## delafossite YCuO2 (R-3m), (10-10) surface, 4.1 Å film
DFT (LDA) results
remark: doubtful: it includes the strain energy of another functional's geometry
surface energy: 2.18 J/m2

## tetragonal CHfN2Zr2 (I4/mmm, tetragonal)
PET-OMAD-S (machine-learned potential) results
elastic constant C44: 114.8 GPa
Poisson's ratio (Hill average): 0.242
longitudinal speed of sound in a polycrystal: 6.832 km/s
transverse speed of sound in a polycrystal: 3.984 km/s
elastic Debye temperature: 575.5 K

## NaAlSe2 (I-42d), (110) surface, 7.0 Å film
DFT (PBEsol) results
surface energy: 0.47 J/m2

## tetragonal intermetallic TiTa2Fe3 (P4/mmm, tetragonal)
DFT (PBEsol) results
density of states within about 0.4 eV of the Fermi level: 0.800 states/eV per atom
spin polarisation near the Fermi level: 53.07 %
largest spin moment on one atom: 1.050 μB

## tetragonal barium copper phosphide BaCu2P2 (P4/nmm, tetragonal), neutral Ba vacancy, 30-atom cell
hybrid DFT (HSE06) results
density of states within about 0.4 eV of the Fermi level: 0.350 states/eV per atom

## (110) tetragonal titanium tantalum antimonide Ti2TaSb surface (P4/mmm, tetragonal), 4.9 Å film
DFT (PBEsol) results
work function: 4.40 eV

## monoclinic ordered Ba2HgAs0.5P1.5 (Cm, monoclinic)
MACE-MPA-0 (machine-learned potential) results
shear modulus (Hill average): 18.64 GPa
Young's modulus (Hill average): 47.93 GPa
highest zone-centre vibration of the computed cell: 221.5 cm⁻¹
energy of mixing from Ba2HgAs2 and Ba2HgP2 in the Cmc21 structure: -1.379 meV/atom
Poisson's ratio (Hill average): 0.286
longitudinal speed of sound in a polycrystal: 3.261 km/s

## monoclinic AsBiSb2Sc4 (P2/m, monoclinic), neutral Sb vacancy (site 2 of 2), 32-atom cell, from the pure elements
DFT (LDA) results
remark: doubtful: it includes the strain energy of another functional's geometry
formation energy: 3.45 eV

## (100) tetragonal As2Mn3O2Sr2 surface (I4/mmm, tetragonal), 7.8 Å film
hybrid DFT (HSE06) results
theoretical band gap: 0.00 eV

## Mn4Co3Ni (I4/mmm)
hybrid DFT (HSE06) results
density of states within about 0.2 eV of the Fermi level: 0.605 states/eV per atom
spin polarisation near the Fermi level: -70.98 %
largest spin moment on one atom: 3.632 μB

## monoclinic Br4O2PuRb2 (C2/m, monoclinic)
DFT (r2SCAN) results
net magnetic moment: 0.22 μB/atom

## monoclinic ordered SrPtAl1.5Ga0.5Si (C2, monoclinic)
DFT (r2SCAN) results
density of states within about 0.4 eV of the Fermi level: 0.337 states/eV per atom
energy of mixing from SrPtAl2Si and SrPtGa2Si in the I4mm structure: 3.166 meV/atom

## tetragonal palladium tin silicide Pd5SnSi (P4/mmm, tetragonal)
HSE12s results
density of states within about 0.4 eV of the Fermi level: 0.169 states/eV per atom

## ZrGeSSe3 (Cmc21), Ta substituting for Zr, 1 in 6
DFT (LDA) results
remark: doubtful
net spin moment of the cell: 0.201 μB
largest spin moment on one atom: 0.077 μB

## diamond-cubic Ge
BLYP results
theoretical gap between filled and empty levels: 0.000 eV

## CuGaSi2O6 (R3)
LAK results
remark: doubtful: it includes the strain energy of another functional's geometry
formation energy: -2.19 eV/atom

## tetragonal zinc aluminum selenide ZnAl2Se4 (P-42m, tetragonal), neutral Al vacancy, 56-atom cell
HSE12 results
remark: doubtful
theoretical widest gap near the Fermi level: 1.718 eV
measured: ZnAl2Se4 (I-4): band gap 3.52 eV (at 13 K, by optical spectroscopy, on a single crystal)

## tetragonal Cl5Cs2NbSe (I4mm, tetragonal), Se-site S, 1 in 4
DFT (LDA) results
remark: doubtful: it includes the strain energy of another functional's geometry
substitution energy: -0.55 eV

## orthorhombic Ag2CuPS4 (Aem2, orthorhombic)
DFT (r2SCAN) results
volume: 19.9 Å³/atom

## monoclinic NbS2Se2W (Cm, monoclinic), neutral S on the Se site (site 1 of 4), 24-atom cell, from the pure elements
PET-MAD-S 1.6 (machine-learned potential) results
remark: doubtful: it includes the strain energy of another functional's geometry
formation energy: -0.42 eV

## (110) tetragonal intermetallic VIr2Zn surface (P4/mmm, tetragonal), 7.9 Å film
DFT (PBEsol) results
surface energy: 2.72 J/m2

## (10-10) hexagonal intermetallic YRh2Sn surface (P63/mmc, hexagonal), 3.8 Å film
DFT (r2SCAN) results
mean distance to the nearest neighbour: 2.568 Å
distance between the film's outermost nuclei: 2.177 Å
shortest distance between two atoms: 2.543 Å

## (010) monoclinic AsGa2InSb2 surface (Cm, monoclinic), 8.6 Å film
GAM results
remark: doubtful: it includes the strain energy of another functional's geometry
surface energy: 0.32 J/m2

## (110) monoclinic AgO8P3 surface (C2/m, monoclinic), 4.1 Å film
hybrid DFT (HSE06) results
surface energy: 0.26 J/m2